Calculated properties

compound  space group  case  measured  method  result
C12H4P2Se2  P-1, no. 2  -  -  r2SCAN+D3(BJ)  volume per atom 14.4 Å^3/atom
C10H2Cl2O2S2  P21/c  -  volume = 14.55 Å³/atom (100 K, diffraction)  PET-OMat-S+D3(BJ) (machine-learned potential)  volume per atom 13.8 Å^3/atom
Sc2GeN  P63/mmc, no. 194  -  -  r²SCAN  volume per atom 15.4 Å^3/atom
Ga3NAs2  I-4m2, no. 119  +1.6% (001) biaxial strain, out-of-plane dimension fixed  -  PBEsol  E(ε) − E(0) 5.874 meV atom⁻¹; mean in-plane stress (negative in compression) 3.138 GPa
CuAu-ordered CuInS2  P-4m2  -0.8% biaxial strain in the (001) plane  -  rMS-RPBEl  E(ε) − E(0) 0.802 meV atom⁻¹; mean in-plane stress (negative in compression) -0.801 GPa
YGa  Cmcm, no. 63  -2% axial strain in the [100] direction  -  BEEF-vdW  density of electronic states g(E) within roughly 0.2 eV on either side of the Fermi level 0.894 states/eV per atom; mean Fermi speed 2.930 10⁵ m/s
TaWMo2C4  P3m1, no. 156  +2% equibiaxial strain in (0001)  -  PBEsol  density of electronic states g(E) within roughly 0.2 eV on either side of the Fermi level 0.341 states/eV per atom; E(ε) − E(0) 19.65 meV atom⁻¹; mean in-plane stress (negative in compression) 14.62 GPa
Ca3PdGa3Sn2  P-62m, no. 189  -  -  PET-MAD-S 1.6 (machine-learned potential)  compression modulus 56 GPa
TaVIr6  P-6m2, no. 187  -  -  MACE-MPA-0 (machine-learned potential)  Voigt–Reuss–Hill shear modulus 169.8 GPa; Hill Young's modulus EH 438.7 GPa; elastic stiffness c11 641.6 GPa; elastic stiffness c12 239.6 GPa; elastic stiffness c13 215.5 GPa; elastic stiffness c33 553.3 GPa
γ-titanium aluminide  -  +1% uniaxial deformation along [001], cell otherwise fixed  -  LDA  density of electronic states g(E) within roughly 0.2 eV on either side of the Fermi level 0.919 states/eV per atom; mean Fermi speed 3.673 10⁵ m/s; E(ε) − E(0) 0.561 meV atom⁻¹; uniaxial stress (+ tensile, − compressive) 1.803 GPa
TaSn2Pt2S10  C2/m, no. 12  -  -  LDA  density of electronic states g(E) within roughly 0.4 eV on either side of the Fermi level 0.270 states/eV per atom
ZnY2SiN4  I-42m, no. 121  -  -  r²SCAN  volume per atom 14.1 Å^3/atom